First-principles data

Compound & Symmetry & Functional & Atomic volume [Å³/atom] & measured \\
\hline
fluorite CaF$_2$ & - & DFT-PBE & 14.2 & volume = 13.59 Å³/atom (298 K, diffraction) \\
corundum-type In2O3 & R-3c & DFT (LDA) & 12.3 & volume = 12.61 Å³/atom (diffraction) \\
Ge2N2O & Cmc21 & DFT-PBEsol & 14.0 & volume = 13.68 Å³/atom (diffraction) \\
Mg5ZnSi2O10 & C2/m & DFT-PBE & 10.8 & - \\
Ga1 S8 W4 & #216 & PET-MAD-S 1.6 (machine-learned potential) & 17.7 & - \\
Br3 Cs1 I3 K1 S1 & #160 & DFT (LDA) & 33.4 & - \\
Pb2 W1 & #180 & PET-OMAD-S (machine-learned potential) & 21.7 & - \\
L12 Pd$_3$Pt & - & DFT-PBE & 15.3 & - \\
Hf1 O4 Ti1 & #18 & DFT-PBEsol & 11.2 & - \\
Au & - & MACE-MPA-0 (machine-learned potential) & 18.1 & volume = 16.96 Å³/atom (diffraction) \\
r-BN & R3m & rev-vdW-DF2 & 8.9 & BN (F-43m): volume = 5.91 Å³/atom (diffraction) \\
Al2 Mg5 Zn1 & #38 & DFT-PBE & 19.9 & - \\